| compound | symmetry | system | functional | remark | highest optical phonon frequency at Γ [cm^-1] | expt. |
|---|---|---|---|---|---|---|
| hexagonal YZrSnC | P6₃mc | - | PBEsol | without LO-TO splitting | 503 | - |
| Pb2CdSn3Te6 | C2/m | - | PBEsol | without LO-TO splitting | 116 | - |
| rhombohedral AuAlSe₂ | R-3m | constrained to the AuAlS₂ lattice | PBEsol | without LO-TO splitting | 451 | - |
| β-InSe | - | -1% axial strain in the [1-100] direction | HSE06+D3 | without LO-TO splitting | 231 | unstrained InSe (P63/mmc): highest zone-centre phonon 226.7 cm⁻¹ (single crystal, Raman) |
| orthorhombic HfZr₂O | Cmmm | constrained to the HfTi₂O lattice | r2SCAN | without LO-TO splitting | 649 | - |
| β1-Cu₃Al | Fm-3m | +0.75% axial strain in the [111] direction | r2SCAN | without LO-TO splitting | 302 | - |
| MgSc3Mn2 | P4/mmm | on the lattice of MgSc3Ru2 | HSE06 | doubtful; without LO-TO splitting | 302 | - |
| hexagonal MoP | - | strained +2.25% in shear between [11-20] and [1-100] | PBEsol | without LO-TO splitting | 412 | unstrained MoP (P-6m2): highest zone-centre phonon 409 cm⁻¹ (single crystal, Raman at room temperature) |
| B20 NiSi | P213 | - | WC | without LO-TO splitting | 393 | NiSi (Pnma): highest zone-centre phonon 398 cm⁻¹ (film, Raman scattering at room temperature) |
| trigonal ZrTa₂Mo₆ | P-31m | - | PET-OMat-S (machine-learned potential) | without LO-TO splitting | 215 | - |
| CaPtCuSi2 | I-4m2 | - | PBEsol | without LO-TO splitting | 412 | - |
| tetragonal In₂AlAs₂Sb | I-4m2 | at 3 GPa | r2SCAN | without LO-TO splitting | 345 | - |
| Sr2Zn2GeSn | P-6m2 | - | PBEsol | without LO-TO splitting | 217 | - |
| CoSnCl5F | P1 | at 0.5 GPa | PBEsol | without LO-TO splitting | 388 | - |
| tetragonal TaWGeSi₃ | P4mm | (100)-plane biaxial strain: +1.6% | PET-MAD-S 1.6 (machine-learned potential) | without LO-TO splitting | 347 | - |
| low-pressure Mg₃BN₃ | - | (0001)-plane biaxial strain: +0.75% | PBEsol | without LO-TO splitting | 1805 | - |
| Y2RuTe | R-3m | - | SevenNet-0 (machine-learned potential) | without LO-TO splitting | 151 | - |
| orthorhombic ordered BeCd₀.₅Zn₀.₅Se₂ | Amm2 | - | r2SCAN | without LO-TO splitting | 507 | - |
| hexagonal TiAs | P-6m2 | (0001)-plane biaxial strain: -3% | PBEsol | without LO-TO splitting | 304 | - |
| hexagonal LaPdSi | P-6m2 | - | PET-MAD-S 1.6 (machine-learned potential) | without LO-TO splitting | 273 | - |
| rhombohedral Y₂SnC | R-3m | - | PBEsol | without LO-TO splitting | 457 | - |
| alpha-As | - | -2% axial strain in the [11-20] direction | rVV10 | without LO-TO splitting | 253 | unstrained As (R-3m): highest zone-centre phonon 255.7 cm⁻¹ (single crystal, Raman scattering at room temperature) |
| tetragonal Ti₂CuGe | P4/mmm | +1% (001) biaxial strain, out-of-plane dimension fixed | HSE06 | doubtful: differences from other cells or methods may come from unequal k-meshes, smearings or other settings; without LO-TO splitting | 324 | - |
| trigonal In₄Ga₂P₃As₃ | P3m1 | at 4 GPa | PBEsol | without LO-TO splitting | 380 | - |
| tetragonal Pd₂Al | I4/mmm | - | r2SCAN | without LO-TO splitting | 317 | - |
| tetragonal CdSnSe₂ | P4/mmm | - | PBEsol+D3(BJ) | without LO-TO splitting | 146 | - |
| rhombohedral CdAlSbSe | R3m | (0001)-plane biaxial strain: -3% | optB88-vdW | without LO-TO splitting | 340 | - |
| rhombohedral TiNBr | R-3m | constrained to the ZrNBr lattice | LDA | without LO-TO splitting | 737 | - |
| trigonal CaMn₂As₂ | P-3m1 | (0001)-plane biaxial strain: +2% | SevenNet-l3i5 (machine-learned potential) | not the ground state; without LO-TO splitting | 237 | - |
| tetragonal Au₅Pt₃ | P4/mmm | - | r2SCAN | without LO-TO splitting | 164 | - |
| Hf2Ge | I4/mcm | - | r2SCAN | without LO-TO splitting | 248 | - |
| orthorhombic Ba₆Sr₂MgCa₃ | Imm2 | - | PET-MAD-S 1.6 (machine-learned potential) | without LO-TO splitting | 124 | - |